Simulation summary

* Zr₃RuZn₂ in P3̄m1, point defect Au_Zn, substituted fraction x = 1/12: SOGGA11 (remark: doubtful: it includes the strain energy of another functional's geometry) substitution energy -0.66 eV
* La₄PtSeS₂ in P2/m, point defect Br_S (site 1 of 2), substituted fraction x = 1/8: SCAN+rVV10 near-Fermi-level density of states (DOS, window half-width ≈ 0.4 eV) 0.637 states/eV per atom
* Ag₃Te in C2/m, neutral point defect Teᵢ, supercell of 32 atoms: LDA near-Fermi-level density of states (DOS, window half-width ≈ 0.4 eV) 0.272 states/eV per atom
* ScRhPtSn(100) in I4̄m2, 6.3 Å thin film: LDA work function φ 4.23 eV
* SrVSi₂O₇ in Cmcm: r²SCAN a-axis lattice constant 5.308 angstrom, lattice parameter b 14.60 angstrom, lattice parameter c 7.031 angstrom [lab value: a = 5.33, b = 14.64, c = 7.06 Å (diffraction, on the paper's own axes)]
* VPt₃S₂Se₆, point defect P_S (next to 3 Pt) in a sheet, substituted fraction x = 1/6: r²SCAN+D3(BJ) total magnetic moment per cell 2.007 μB, maximum site-projected spin moment 1.271 μB
* ZrSnS₂Te₂ in Pm, 2D sheet, 5 layers thick: LDA (remark: doubtful) work function φ 5.78 eV
* InGa₂BAs₄(112̄0) in R3m, 7.8 Å thin film: r²SCAN+D3(BJ) calculated minimum direct energy gap 1.285 eV
* WTiMo2Se7S in P1, far pair: rVV10 (remark: doubtful: the reference from which the result counts may be unsound) pairwise interaction energy ΔE_int (positive = repulsive) 0.103 eV
* In₄Ga₃AlSe₈ in P4̄2m: HSE12s near-Fermi-level density of states (DOS, window half-width ≈ 0.4 eV) 0.099 states/eV per atom
* MgZnTe2 in Pm: r²SCAN volume per atom 31.1 Å3/atom
* LuAu3 in Pmmn, (100) surface, 4.9 Å film: HISS+SOC (remark: doubtful: it includes the strain energy of another functional's geometry) specific surface energy 0.99 J/m^2
* Mg₄CuSe₅ in Immm: PBEsol formation energy per atom -0.97 eV atom⁻¹
* MgMnPd₆ in I4mm: PET-OMat-S (machine-learned potential) volume per atom 15.4 Å3/atom
* YPt₃P in Pm, neutral point defect Yᵢ, supercell of 30 atoms: GAM near-Fermi-level density of states (DOS, window half-width ≈ 0.4 eV) 0.416 states/eV per atom
* Ca₂Au₆Sb(101̄0) in P3̄m1, 5.5 Å thin film: r²SCAN work function φ 3.93 eV
* PtMn in P4/mmm, point defect Al_Pt, substituted fraction x = 1/16: PBEsol+DMFT maximum long-time d-shell magnetic moment in the paramagnetic phase 3.714 μB, highest instantaneous on-site magnetic moment of the d electrons 3.851 μB
* MgSb₂F₈ in C2/m: HSE06+D3 calculated bandgap energy 6.15 eV
* TaVPt6 in Pmm2: r²SCAN density 19.19 g cm⁻³, average nearest-neighbor distance 2.729 angstrom, V–neighbour distance averaged over the 12 closest atoms 2.765 angstrom, Ta–neighbour distance averaged over the 12 closest atoms 2.784 angstrom
* LaNiP in P6₃/mmc: HSE06 near-Fermi-level density of states (DOS, window half-width ≈ 0.4 eV) 0.295 states/eV per atom
* Y₆As₃TeS₂ in C2/m: r²SCAN+SOC near-Fermi-level density of states (DOS, window half-width ≈ 0.4 eV) 0.325 states/eV per atom
* Sr₂Sc₂Ag₂TeSe₅ in Cm: PET-OMat-S+D3(BJ) (machine-learned potential) formation energy per atom -1.37 eV atom⁻¹
* SrN6 in Fddd, (010) surface, 11.5 Å film: HSE06 average nearest-neighbor distance 1.374 angstrom, vertical distance between the film's topmost and bottommost nuclei 10.00 angstrom, shortest interatomic contact 1.154 angstrom
* alpha-Cu3V2O8 in P-1: r²SCAN+D3(BJ)-ATM maximum site-projected spin moment 0.690 μB